Calculated properties

MoLi2N2 (space group P-3m1, no. 164) | HSE06 | highest magnetic moment on any atom 0.17 μB | saturation magnetic polarisation Js 0.09 T
trimanganese tetraoxide (space group I4_1/amd, no. 141) | r2SCAN+U+rVV10 | highest magnetic moment on any atom 4.01 μB | saturation magnetic polarisation Js 0.00 T | energy gain of the FM state over the most stable alternative spin configuration -47 meV per magnetic atom [expt.: ordered moment = 3.78 μB (hausmannite, for Mn, 29 K, tetrahedral A site), saturation magnetisation = 0.274 T (body-centred tetragonal, 0 K)]
Mn2Sr2SbAs3 (space group Imm2, no. 44) | r²SCAN | highest magnetic moment on any atom 3.96 μB | saturation magnetic polarisation Js 0.00 T | energy gain of the FM state over the most stable alternative spin configuration -438 meV per magnetic atom
TiMnNi2Ga2 (space group P63/mmc) | r²SCAN | highest magnetic moment on any atom 3.37 μB | saturation magnetic polarisation Js 0.36 T | magnitude of the spin polarisation P at the Fermi energy 3 % | energy gain of the FM state over the most stable alternative spin configuration 17 meV per magnetic atom
manganese sesquioxide (space group Cc, no. 9) | r2SCAN+U | highest magnetic moment on any atom 3.46 μB | saturation magnetic polarisation Js 1.80 T | energy gain of the FM state over the most stable alternative spin configuration 10 meV per magnetic atom [expt.: Mn2O3 (Pbca): ordered moment = 3.1 μB (for Mn, 2 K, neutron powder diffraction)]
BiMnLi (space group P4/nmm, no. 129) | PBE | highest magnetic moment on any atom 3.66 μB | saturation magnetic polarisation Js 0.00 T | energy gain of the FM state over the most stable alternative spin configuration -259 meV per magnetic atom
In8Co16Zr7Sc (space group I4mm, no. 107) | r²SCAN | highest magnetic moment on any atom 1.43 μB | saturation magnetic polarisation Js 0.00 T | magnitude of the spin polarisation P at the Fermi energy 3 % | energy gain of the FM state over the most stable alternative spin configuration -86 meV per magnetic atom
CoMnP (space group F-43m, no. 216) | r²SCAN | highest magnetic moment on any atom 3.22 μB | saturation magnetic polarisation Js 0.91 T | magnitude of the spin polarisation P at the Fermi energy 100 % | energy gain of the FM state over the most stable alternative spin configuration 126 meV per magnetic atom [expt.: CoMnP (Pnma): saturation moment per atom = 1.01 μB (powder, magnetization)]
rubidium tetrachloromanganate(II) (space group I4/mmm, no. 139) | r2SCAN+rVV10 | highest magnetic moment on any atom 4.37 μB | saturation magnetic polarisation Js 0.00 T | energy gain of the FM state over the most stable alternative spin configuration -56 meV per magnetic atom [expt.: ordered moment = 4.4 μB (tetragonal, for Mn, 4.2 K)]
Fe3Lu4O12 (space group C2, no. 5) | r2SCAN+U | highest magnetic moment on any atom 4.07 μB | saturation magnetic polarisation Js 0.11 T | energy gain of the FM state over the most stable alternative spin configuration -27 meV per magnetic atom
TcCoBa2O6 (space group Fm-3m, no. 225) | r2SCAN+U | highest magnetic moment on any atom 2.62 μB | saturation magnetic polarisation Js 0.00 T | energy gain of the FM state over the most stable alternative spin configuration -1 meV per magnetic atom
ordered MnSb0.5As0.5 (space group P-3m1, no. 164) | r²SCAN | highest magnetic moment on any atom 3.88 μB | saturation magnetic polarisation Js 1.11 T | magnitude of the spin polarisation P at the Fermi energy 9 % | energy gain of the FM state over the most stable alternative spin configuration 28 meV per magnetic atom